DFT results

Q: What does PBE give for R8 Ge [R-3] (+1% biaxial strain in the (0001) plane)?
A: The V/N is 21.9 Å3/atom.
In the lab, unstrained Ge (Fd-3m) shows a volume of 22.64 Å³/atom (298 K, diffraction).

Task: estimate the PBEsol result for Zr$_{7}$P$_{4}$O$_{8}$ [P$\bar{1}$] (+1.5% [010] uniaxial strain, lateral dimensions fixed).
Answer: strain energy E$_{s}$ 1.459 meV per atom and σ$_{uniaxial}$ (tensile > 0) 2.250 GPa

Task: estimate the CHGNet 0.3.0 (machine-learned potential) result for Ni$_{4}$B$_{3}$ [C2/c].
Answer: V/N 8.5 Å3/atom
In experiments on it, the volume is 8.52 Å³/atom (diffraction).

Task: estimate the PET-OMat-S (machine-learned potential) result for Mn6FeCu [Pm-3].
Answer: lowest zone-centre optic mode frequency (negative when imaginary) 140.6 1/cm

Q: What does PBE give for gold?
A: The compression modulus is 147 GPa.
Measurements on it find a bulk modulus of 165 GPa (typical value).

Task: estimate the PET-OMat-S (machine-learned potential) result for Ga$_{2}$InN$_{3}$ [P3m1].
Answer: V/N 13.2 Å3/atom

Task: estimate the PBEsol result for Co3PtSi4 [R3].
Answer: density of electronic states g(E) within roughly 0.2 eV on either side of the Fermi level 0.442 states/eV per atom

Q: What does PBE give for WGeSi [Cmmm]?
A: The longest Si–X distance (X = first-shell neighbor) is 2.736 Å.